Q: What does DFT-PBEsol give for ZrTi4N5 in I4/mmm?
A: The ΔE_f is -1.9 eV atom⁻¹.

Task: estimate the OFR2 result for YIr2GeP in I4mm (remark: doubtful: it includes the strain energy of another functional's geometry).
Answer: ΔE_f -0.9 eV atom⁻¹

Task: estimate the rigid-ion Morse (force field) result for Mg2GeSiO6 in Cc, No. 9.
Answer: polycrystalline shear modulus in the Voigt-Reuss-Hill approximation 45.36 GPa, Hill-averaged Young's modulus 113.8 GPa, Poisson's ratio from the Hill-averaged bulk and shear moduli 0.254, speed of sound (longitudinal, polycrystalline) 6.270 km/s, transverse acoustic velocity v_T in polycrystalline form 3.600 km/s and Debye temperature derived from elastic moduli 525.3 K

Q: What does DFT-r2SCAN give for Ca2TiSnO6 in Fm-3m, No. 225 (cell parameters taken from Pb2TiSnO6)?
A: The avg. NN distance r_NN is 2.146 Å and the mean Ca-site bond distance (CN = 12) is 2.836 Å.

Task: estimate the DFT-PBEsol result for Fr4AuBr3 in Cmmm, No. 65.
Answer: frequency of the lowest Γ-point optical mode (negative values denote imaginary frequencies) 17.67 cm⁻¹, threshold energy for strong absorption (10 per micrometer) 3.413 eV, reflectivity R(λ = 589 nm) 10.93 %, index of refraction at 589 nm 1.988, extinction coefficient k at 589 nm 0.000 and index of refraction at 193 nm 1.831

Task: estimate the DFT-r2SCAN result for Al6PAs5 in R3.
Answer: elastic stiffness coefficient c33 166.2 GPa, elastic stiffness coefficient c44 36.89 GPa, Poisson's ratio from the Hill-averaged bulk and shear moduli 0.260, empirical Vickers hardness estimate 6.800 GPa, speed of sound (longitudinal, polycrystalline) 6.297 km/s and transverse acoustic velocity v_T in polycrystalline form 3.588 km/s

Task: estimate the DD-PBE0 result for MoSe2 in P-6m2, No. 187.
Answer: calculated min. direct gap 1.891 eV
As measured, MoSe2 (P63/mmc) has a smallest direct gap of 1.42 eV (bulk).

Q: What does DD-r2SCANH give for Cs2ScAlC4O12 in P-1?
A: The calculated bandgap energy is 8.5 eV.

Q: What does PBEsol+SOC give for Tb2O2Te in I4/mmm, No. 139?
A: The largest atomic spin magnetic moment is 5.718 Bohr magnetons and the largest magnitude of the atomic orbital moment μ_L is 1.830 Bohr magnetons.

Q: What does DFT (LDA) give for Mg2ZnBN3 in P63/mmc (remark: doubtful: it includes the strain energy of another functional's geometry)?
A: The ΔE_f is -0.9 eV atom⁻¹.

Task: estimate the DFT-PBEsol result for AlB2-type CrB2 in P6/mmm.
Answer: N(E) within ~0.2 eV of E_F 0.861 states/eV per atom, mean magnitude of the group velocity on the Fermi surface 2.632 10⁵ m/s, spin polarization near the Fermi level 58.00 % and largest atomic spin magnetic moment 0.645 Bohr magnetons
In the lab, CrB2 (P6/mmm) shows an ordered moment of 0.5 μB (hexagonal C32 (AlB2-type), single crystal, for Cr, neutron scattering).

Q: What does HSE06+BSE give for Ca3SrTa2O9 in P-3m1, No. 164?
A: The refractive index n at 589 nm with electron-hole interaction is 1.999.

Q: What does MS-B86bl give for lithium niobate-type ZnGeO3 (-2.4% (11-20) biaxial strain)?
A: The calculated min. direct gap is 2.017 eV.

Q: What does DFT-r2SCAN give for ZnO in P3m1 (+2.4% biaxial strain in the (0001) plane)?
A: The lattice parameter a is 3.315 Å, the c-axis length is 15.34 Å, the density is 5.556 g/cm^3, the avg. NN distance r_NN is 1.993 Å, the min. O–1NN distance is 1.992 Å and the first-shell O bond distance (max.) is 2.001 Å.
Experimentally, unstrained ZnO (P63mc) has a density of 5.66 g/cm³ (300 K).

Task: estimate the DFT-HSE06 result for AuCd2SnBi in P3m1, No. 156.
Answer: N(E) within ~0.2 eV of E_F 0.433 states/eV per atom

Q: What does DFT-HSE06 give for Al4SnGeTe2 in I-4, No. 82 (+1.2% uniaxial deformation along [110])?
A: The c-axis length is 12.20 Å, the density is 4.013 g/cm^3, the avg. NN distance r_NN is 2.562 Å, the min. Ge–1NN distance is 2.471 Å, the first-shell Ge bond distance (max.) is 2.478 Å and the mean lateral strain ε_lat is -0.283 %.

Q: What does rev-vdW-DF2 give for ordered GeSe0.5Te0.5 in Pmn2_1, No. 31 (remark: doubtful: the gap is so narrow that the bands may be inverted)?
A: The electron effective mass m* is 0.25 m₀.

Task: estimate the r2SCAN+D3(BJ) result for C10H6Cl2CuI4N2 in P-1, No. 2.
Answer: largest atomic spin magnetic moment 0.577 Bohr magnetons

Q: What does DFT-PBEsol give for Sr2B2O5 in Immm, No. 71?
A: The lattice parameter a is 3.756 Å, the unit-cell parameter b is 5.564 Å, the c-axis length is 13.45 Å, the density is 3.271 g/cm^3 and the avg. NN distance r_NN is 1.625 Å.

Task: estimate the DFT-r2SCAN result for Ga6AsP5 in C222, No. 21.
Answer: density 4.350 g/cm^3, avg. NN distance r_NN 2.367 Å, lattice parameter a 5.485 Å, unit-cell parameter b 16.45 Å, c-axis length 5.486 Å and mean P-site bond distance (CN = 4) 2.365 Å

Q: What does DFT-HSE06 give for Na2Ta2Se3S in P3m1, No. 156 (+2% (0001) biaxial strain)?
A: The lattice parameter a is 3.546 Å, the c-axis length is 14.62 Å, the density is 7.061 g/cm^3, the avg. NN distance r_NN is 2.659 Å, the min. Se–1NN distance is 2.613 Å and the first-shell Se bond distance (max.) is 2.936 Å.

Q: What does SevenNet-l3i5+D3(BJ) (machine-learned potential) give for Cd2SeS in Pmc21?
A: The atomic volume is 27 Å³ per atom.

Task: estimate the r2SCAN+rVV10 result for CoNi2InSb in P3m1.
Answer: N(E) within ~0.2 eV of E_F 0.724 states/eV per atom

Q: What does DFT-PBEsol give for NdRh2Cd in Pmma, No. 51 (remark: 4f levels left out)?
A: The calculated bandgap energy is 0.0 eV.